First-principles data

MACE-MPA-0+D3(BJ) (machine-learned potential) gives ZrTiSi$_{2}$N$_{4}$O$_{2}$ (P1) a formation energy of -1.78 eV/atom. AM05 gives Mg$_{3}$Zn$_{3}$Te$_{2}$Se$_{4}$ (Cm) a formation energy of -0.76 eV/atom. GGA-PBEsol predicts that Y2Fe3CoB4 (C222) has a formation energy of -0.53 eV/atom. PET-OMat-S (machine-learned potential) predicts that Lu$_{2}$Fe$_{3}$NiB$_{4}$C$_{2}$ (C222) has a formation energy of -0.43 eV/atom. GGA-PBE gives a sheet of WSeS (C2/m) (1 layer) (remark: doubtful: it includes the strain energy of another functional's geometry) a formation energy of -0.71 eV/atom. PW91 gives ordered NiGe$_{0.5}$Si$_{0.5}$ (P2$_{1}$/m) (remark: doubtful: it includes the strain energy of another functional's geometry) a formation energy of -0.36 eV/atom. rev-vdW-DF2 predicts that a sheet of LiFeI4 (C2/m) (1 layer) has a formation energy of -0.68 eV/atom. PBE+D3(BJ) predicts that Cs$_{2}$Rb$_{3}$KBr$_{6}$ (Cmmm) has a formation energy of -1.96 eV/atom. GGA-PBEsol gives PbCdTe$_{2}$ (R$\bar{3}$m) a formation energy of -0.30 eV/atom. TPSS predicts that tetragonal LiInO$_{2}$ (remark: doubtful: it includes the strain energy of another functional's geometry) has a formation energy of -1.78 eV/atom. SCAN predicts that MgSiO3 (C2/m) (remark: doubtful: it includes the strain energy of another functional's geometry) has a formation energy of -2.91 eV/atom. Experimentally, MgSiO3 (enstatite, Pbca) has a formation enthalpy of -1546.8 kJ/mol, or -3.2063 eV/atom (298 K). PBE+D3(BJ) predicts that a sheet of ZrSeTe (P3m1) (1 layer) has a formation energy of -0.99 eV/atom. GGA-PBEsol gives MoWPt$_{4}$NiSi$_{5}$ (Pm) a formation energy of -0.50 eV/atom. GGA-PBE gives CoNi$_{3}$Ge$_{2}$Si$_{2}$ (Pm) (remark: doubtful: it includes the strain energy of another functional's geometry) a formation energy of -0.38 eV/atom. GGA-PBE gives rock-salt TiN (Fm$\bar{3}$m) (remark: doubtful: it includes the strain energy of another functional's geometry) a formation energy of -1.73 eV/atom. Experimentally, it has a formation enthalpy of -336 kJ/mol, or -1.74 eV/atom (NaCl type, 298 K). r²SCAN gives Ga2CO (R3m) a formation energy of -0.58 eV/atom. MACE-MPA-0 (machine-learned potential) gives V3B4 (Immm) a formation energy of -0.82 eV/atom. As measured, it has a formation enthalpy of -486.6 kJ/mol (298 K). AM05 gives In$_{5}$GaAl$_{2}$P$_{6}$Sb$_{2}$ (Pm) a formation energy of -0.18 eV/atom. PBE+D3(BJ) gives Mg$_{2}$CaCl$_{6}$ (C2/m) a formation energy of -2.18 eV/atom. GGA-PBE gives CrB$_{4}$ (Pnnm) a formation energy of -0.31 eV/atom. LDA gives ScSbSe$_{2}$Te (R3m) (remark: doubtful: it includes the strain energy of another functional's geometry) a formation energy of -0.91 eV/atom. GGA-PBE gives Ag3NbO4 (C2/c) (remark: doubtful: it includes the strain energy of another functional's geometry) a formation energy of -1.19 eV/atom. GGA-PBE predicts that InW$_{3}$ (Fm$\bar{3}$m) has a formation energy of 0.60 eV/atom. rev-vdW-DF2 predicts that alpha-NaHg (remark: doubtful: it includes the strain energy of another functional's geometry) has a formation energy of -0.26 eV/atom. Experiment gives NaHg (Cmcm) a formation enthalpy of -47.3 kJ/mol (powder, 291 K, calorimetry). LDA gives MnP-type NiGe (remark: doubtful: it includes the strain energy of another functional's geometry) a formation energy of -0.30 eV/atom. LDA gives γ-Ge3N4 (Fd-3m) (remark: doubtful: it includes the strain energy of another functional's geometry) a formation energy of -0.42 eV/atom. In experiments on Ge3N4 (phase not stated), the formation enthalpy is -61.9 kJ/mol (298 K). GGA-PBE gives LaSH (P4/nmm) a formation energy of -1.56 eV/atom. GGA-PBEsol predicts that Ga$_{2}$GeSiO$_{7}$ (Cm) has a formation energy of -2.11 eV/atom. GGA-PBEsol gives tetragonal HfO$_{2}$ a formation energy of -3.63 eV/atom. When HfO2 (phase not stated) is measured, the formation enthalpy is -1118 kJ/mol (298 K). GGA-PBE predicts that Al5InAs6 (Cm) (remark: doubtful: it includes the strain energy of another functional's geometry) has a formation energy of -0.44 eV/atom. AM05 predicts that BaSrZr$_{2}$O$_{6}$ (Amm2) has a formation energy of -3.40 eV/atom. GGA-PBEsol gives wurtzite GaP (P63mc) (remark: doubtful: it includes the strain energy of another functional's geometry) a formation energy of -0.37 eV/atom. Experiment gives GaP (cubic, F-43m) a formation enthalpy of -102.5 kJ/mol (298 K).